DFT results

Cs2YbCl4 (space group I4/mmm) (+1.5% biaxial strain in the (001) plane) was studied in DFT (r2SCAN), where its wavenumber of the lowest-lying optical phonon at the Brillouin zone centre (negative if imaginary) equals 35.83 cm-1.

Sn<sub>4</sub>NiIr (space group R-3m) was studied in DFT (PBEsol), where its wavenumber of the lowest-lying optical phonon at the Brillouin zone centre (negative if imaginary) equals 65.05 cm-1.

Within DFT (PBEsol), MgY2HfO6 (space group R-3) (on the lattice of MgLa2HfO6) (remark: without LO-TO splitting) is found to have a highest-frequency Γ mode without LO–TO splitting of 648 cm-1.

Within MS2, LiIrTe2 (space group P-3m1) is found to have a ΔH<sub>f</sub> of -0.5 eV atom⁻¹.

Within DFT (r2SCAN), Ag<sub>2</sub>CdSc (space group P4mm) is found to have a near-Fermi-level density of states (DOS, window half-width ≈ 0.2 eV) of 0.613 states/eV per atom, an average v<sub>F</sub> of 4.465 10⁵ m/s, a direction-averaged Drude plasma frequency of 4.812 eV, a basal-plane Drude plasma energy ħω_p of 4.739 eV, an intraband plasma frequency ω<sub>p</sub> (E ∥ c) of 4.954 eV and a direction-averaged ρλ of 11.80 10⁻¹⁶ Ω m².

Within HSE12s, GaNbZr (space group I4/mmm) is found to have a cell volume per atom of 19 Å³/atom.

AlNaSTe (space group I2<sub>1</sub>2<sub>1</sub>2<sub>1</sub>) was studied in DFT (r2SCAN), where its ΔH<sub>f</sub> equals -1.1 eV atom⁻¹.

TiSnO<sub>3</sub> (space group P2<sub>1</sub>/m) (lattice parameters set to PbTiO<sub>3</sub> values) was studied in DFT (r2SCAN), where its theoretical E<sub>g</sub> (direct) equals 2.348 eV.

Ga<sub>2</sub>ZnSiO<sub>6</sub> (space group P-3m1) was studied in r²SCAN+D3(BJ) (remark: without LO-TO splitting), where its highest-frequency Γ mode without LO–TO splitting equals 843 cm-1.

Within PET-MAD-S 1.6 (machine-learned potential), Ba2CaLaSb2 (space group P-4m2) is found to have a ΔH<sub>f</sub> of -1.0 eV atom⁻¹.

Within BEEF-vdW, AlAg<sub>2</sub>Ca<sub>2</sub> (space group Immm) is found to have a cell volume per atom of 25 Å³/atom.

ZrAg<sub>2</sub>Cl<sub>6</sub> (space group R-3) was studied in M08-SO, where its theoretical E<sub>g</sub> (direct) equals 7.118 eV.

Within hybrid DFT (HSE06), NbPd2 (space group Immm) is found to have a cell volume per atom of 15 Å³/atom.

Within PET-OMat-S (machine-learned potential), GaZn<sub>2</sub>Ti<sub>3</sub> (space group P4/mmm) (-0.75% equibiaxial strain in (001)) (remark: without LO-TO splitting) is found to have a highest-frequency Γ mode without LO–TO splitting of 250 cm-1.

AgKTe (space group P6<sub>3</sub>/mmc) was studied in SevenNet-0 (machine-learned potential) (remark: without LO-TO splitting), where its highest-frequency Γ mode without LO–TO splitting equals 126 cm-1.

Within evGW0@r²SCAN, PbRhTiLi (space group F-43m) is found to have a theoretical E<sub>g</sub> (direct) of 1.837 eV.

Within PET-OMat-S (machine-learned potential), HgZn4Te5 (space group R3m) (at 1.5 GPa) is found to have a wavenumber of the lowest-lying optical phonon at the Brillouin zone centre (negative if imaginary) of 20.70 cm-1.

CaAgCuSi2 (space group I-4m2) (at 3 GPa) was studied in DFT (r2SCAN), where its cell volume per atom equals 17 Å³/atom.

Within DFT (r2SCAN), AgRbH<sub>2</sub>I<sub>4</sub> (space group I222) is found to have a ΔH<sub>f</sub> of -0.6 eV atom⁻¹.

Na<sub>2</sub>Mg<sub>2</sub>SbBi (space group P4mm) was studied in PET-OMat-S (machine-learned potential), where its ΔH<sub>f</sub> equals -0.4 eV atom⁻¹.

Within DFT (r2SCAN), Cr<sub>3</sub>VB<sub>8</sub> (space group P6/mmm) is found to have a D<sub>calc</sub> of 5.197 g/cc, a mean nearest-neighbor separation of 1.906 Å, an a of 5.953 Å, a c lattice constant of 3.055 Å, a mean separation ⟨d⟩ between vanadium and its 12 closest neighbors of 2.306 Å and a mean separation ⟨d⟩ between chromium and its 12 closest neighbors of 2.297 Å.

Within BEEF-vdW, NbScMg<sub>2</sub>O<sub>6</sub> (space group Fm-3m) is found to have a ΔH<sub>f</sub> of -2.4 eV atom⁻¹.

LaN (space group P63/mmc) was studied in DFT (r2SCAN), where its total energy per atom referenced to the wurtzite (B4) structure equals 236.7 meV/atom.

Cu<sub>2</sub>ThK<sub>2</sub>S<sub>4</sub> (space group C2/m) (at a pressure of 3 GPa) was studied in hybrid DFT (HSE06), where its theoretical VBM–CBM gap equals 1.9 eV. Experimentally, Cu2ThK2S4 (C2/m) at ambient pressure has an optical gap of 2.17 eV (at an unstated temperature, by optical spectroscopy).